According to DFT-r2SCAN, Ru$_2$CoAl$_4$ (space group R$\bar{3}$m, rhombohedral) (remark: without LO-TO splitting) has an ω$_{max}$(Γ) of 351 1/cm. At the BEEF-vdW level, InAlS$_3$ (space group Cmc2$_1$, orthorhombic) shows a volume of 24 A^3/atom. According to DFT-r2SCAN, V$_2$Cr$_3$ (space group I4/mmm, tetragonal) has a minimum optical phonon frequency ω$_{min}$ at the Γ point (imaginary modes negative) of 131.1 1/cm. According to DFT-PBEsol, Mg$_3$MnO$_4$ (space group Pm$\bar{3}$m, cubic) has a Γ-point frequency of the computational cell's topmost phonon branch of 548.5 1/cm and a largest atomic spin magnetic moment of 4.245 μ_B. At the MS0 level, Co$_2$PdPt$_5$ (space group I4/mmm, tetragonal) (-1.2% uniaxial strain along [001]) (remark: doubtful: the run may have ended in a false, metastable or unconverged electronic or spin state) shows a mean density of states in a window of roughly ±0.2 eV centred on E$_F$ of 1.145 states/eV per atom, a near-E$_F$ spin polarization of -29.16 % and a largest atomic spin magnetic moment of 2.129 μ_B. According to DFT-r2SCAN, orthorhombic-II HfO$_2$ (+2.4% biaxial strain in the (001) plane) has an energy relative to the unstrained structure of 14.76 meV per atom and an average in-plane stress (tensile positive) of 9.447 GPa. According to BLYP, ThCr2Si2-type LaNi$_2$As$_2$ (-1.5% biaxial strain in the (001) plane) has a mean density of states in a window of roughly ±0.2 eV centred on E$_F$ of 0.586 states/eV per atom. At the DFT-HSE06 level, YSc$_2$AlN$_4$ (space group R$\bar{3}$m, rhombohedral) (at 9 GPa) shows a theoretical electronic band gap of 1.0 eV. At the r²SCAN+SOC level, ZnTl$_2$SiP$_4$ (space group I$\bar{4}$2m, tetragonal) shows a formation energy from the elements of -0.1 eV/atom. According to DFT-HSE06, InGaNAs (space group R3m, rhombohedral) (-3% biaxial strain in the (0001) plane) has an energy relative to the unstrained structure of 19.43 meV per atom and an average in-plane stress (tensile positive) of -5.901 GPa. At the DFT-r2SCAN level, Cd$_3$HgSb$_4$As$_4$ (space group R3m, rhombohedral) (+1.5% biaxial strain in the (0001) plane) shows a strain perpendicular to the (0001) plane of -0.919 %. According to DFT-PBEsol, Na4BaSr3As4 (space group P-43m) has a v$_t$ (polycrystal) of 2.096 km/s and a Debye temperature from elastic constants of 221.0 K. At the DFT-r2SCAN level, Ca$_2$NiRh (space group Immm, orthorhombic) shows a volume of 20 A^3/atom. At the SCAN level, Au$_3$AsSe$_4$ (space group P$\bar{4}$3m, cubic) shows a mean density of states in a window of roughly ±0.2 eV centred on E$_F$ of 0.480 states/eV per atom. At the PET-MAD-S 1.6 (machine-learned potential) level, Sr$_2$PdPtH$_8$ (space group C2/m, monoclinic) shows a G$_{VRH}$ of 16.49 GPa, a Young's modulus (Voigt–Reuss–Hill average) of 43.52 GPa, a Poisson's ratio (Hill) of 0.320, a longitudinal wave speed c$_L$ in a polycrystal of 3.371 km/s, a v$_t$ (polycrystal) of 1.735 km/s and a Debye temperature from elastic constants of 250.9 K. At the DFT-r2SCAN level, IrZn$_2$Ge (space group P6$_3$/mmc, hexagonal) shows a theoretical electronic band gap of 0.0 eV. At the DFT-PBEsol level, Mn$_2$RhB$_2$ (space group Cmmm, orthorhombic) shows a formation energy from the elements of -0.4 eV/atom. According to DFT-PBEsol, Ta2CoNi3 (space group R-3m) has a v$_t$ (polycrystal) of 2.981 km/s and a Debye temperature from elastic constants of 428.3 K. At the DFT-r2SCAN level, Cd3Zn2SeSTe3 (space group Cm) shows a CBM effective mass of 0.11 mₑ. According to DFT-r2SCAN, Nb$_2$Rh (space group I4/mcm, tetragonal) has an out-of-plane (c-axis) ρλ product of 14.68 10⁻¹⁶ Ω m². At the rVV10 level, Sr$_3$PbO$_4$ (space group I4mm, tetragonal) shows a CBM effective mass of 0.84 mₑ. When YNiSb (F-43m) is measured, a = 6.312 Å (diffraction). According to DFT-r2SCAN, YNiSb (space group F$\bar{4}$3m, cubic) has a lattice parameter a of 6.330 Å, a density of 7.053 g/cm³, a mean nearest-neighbor separation of 2.741 Å and an Y–neighbour distance averaged over the 4 closest atoms of 2.741 Å. At the HISS level, Zr$_2$NbN$_3$ (space group Immm, orthorhombic) shows a volume of 11 A^3/atom. According to DFT (LDA), ZrSnSe$_2$Te$_2$ (space group C2/m, monoclinic) has a mean density of states in a window of roughly ±0.2 eV centred on E$_F$ of 0.420 states/eV per atom. At the DFT (LDA) level, Y$_3$Ru$_2$Ni (space group P4/mmm, tetragonal) (-1% biaxial strain in the (110) plane) (remark: doubtful) shows a mean density of states in a window of roughly ±0.2 eV centred on E$_F$ of 0.399 states/eV per atom. According to r²SCAN+D3(BJ)-ATM, Ba2ZnO2ClBr (space group I4mm) has a formation energy from the elements of -2.5 eV/atom. At the DFT-PBEsol level, BaPdO$_3$ (space group P6$_3$22, hexagonal) shows a C$_{13}$ of 61.81 GPa, a C$_{33}$ of 232.5 GPa, a C$_{44}$ of 38.08 GPa, a Poisson's ratio (Hill) of 0.332, a longitudinal wave speed c$_L$ in a polycrystal of 4.867 km/s and a v$_t$ (polycrystal) of 2.442 km/s. According to DFT-PBEsol, CoMo$_3$ (space group Immm, orthorhombic) (+1% uniaxial strain along [001], other dimensions held) (remark: without LO-TO splitting) has an ω$_{max}$(Γ) of 261 1/cm. According to RPA@PBEsol, L21 VNi$_2$Al (remark: doubtful: it includes the strain energy of another functional's geometry) has a formation energy from the elements of -0.4 eV/atom. According to rev-vdW-DF2, SbGa$_4$As$_5$ (space group R3m, rhombohedral) has a mean density of states in a window of roughly ±0.2 eV centred on E$_F$ of 0.352 states/eV per atom. At the DFT-r2SCAN level, CoSnCl$_4$F$_2$ (space group P$\bar{1}$, triclinic) shows a G$_{VRH}$ of 21.34 GPa, a Young's modulus (Voigt–Reuss–Hill average) of 52.19 GPa, a Γ-point frequency of the computational cell's topmost phonon branch of 477.6 1/cm, a largest atomic spin magnetic moment of 2.610 μ_B, a mixing enthalpy with respect to R$\bar{3}$ CoSnF$_6$ and R$\bar{3}$ CoSnCl$_6$ of 32.41 meV per atom and a Poisson's ratio (Hill) of 0.223. At the DFT-r2SCAN level, ScSbO4 (space group Cmmm) shows a CBM effective mass of 0.36 mₑ.